Calculated properties

## Mg3Al2Si3O12 garnet
HSE06 results
average volume per atom: 9.4 Å³ per atom
experimental value: volume = 9.40 Å³/atom (298 K, diffraction)

## hexagonal Th7Rh3 (P63mc)
vdW-DF2 results
average volume per atom: 30.4 Å³ per atom
experimental value: volume = 27.40 Å³/atom (diffraction)

## rutile CrO2 (P42/mnm)
r2SCAN+rVV10 results
average volume per atom: 9.3 Å³ per atom
experimental value: volume = 9.50 Å³/atom (diffraction)

## MnNb2O6 (Pbcn)
PBE results
average volume per atom: 11.9 Å³ per atom
experimental value: volume = 11.73 Å³/atom (diffraction)

## orthorhombic LuNiC2 (Amm2)
revPBE+D3 results
average volume per atom: 11.2 Å³ per atom

## α-Cr2O3
r2SCANh results
average volume per atom: 9.6 Å³ per atom
experimental value: volume = 9.65 Å³/atom (diffraction)

## rutile FeF2 (P42/mnm)
vdW-DF3-opt2 results
average volume per atom: 12.1 Å³ per atom
experimental value: volume = 12.17 Å³/atom (diffraction)

## Cu2ZnSnS4 (I-4)
BEEF-vdW results
average volume per atom: 20.9 Å³ per atom
experimental value: volume = 20.02 Å³/atom (293 K, diffraction)

## Bi4GeTe7 (P-3m1)
LDA results
average volume per atom: 31.4 Å³ per atom

## Ti2AlN (P63/mmc)
AM05 results
average volume per atom: 12.8 Å³ per atom

## Rh
BEEF-vdW results
average volume per atom: 14.3 Å³ per atom
experimental value: volume = 13.75 Å³/atom (diffraction)

## tetragonal Ba2ZrS4 (I4/mmm)
B3LYP results
average volume per atom: 29.0 Å³ per atom

## alpha-MnMoO4 (C2/m)
LDA results
remark: it relaxed far from the starting structure
average volume per atom: 12.1 Å³ per atom
experimental value: volume = 14.23 Å³/atom (diffraction)

## orthorhombic KClO4
RPBE results
average volume per atom: 18.6 Å³ per atom
experimental value: volume = 14.80 Å³/atom (120 K, diffraction)

## CsCl-type NH4Cl (P-43m)
vdW-DF2 results
average volume per atom: 10.0 Å³ per atom

## HoPt3 (Pm-3m)
PBEsol results
average volume per atom: 16.6 Å³ per atom
experimental value: volume = 16.78 Å³/atom (diffraction)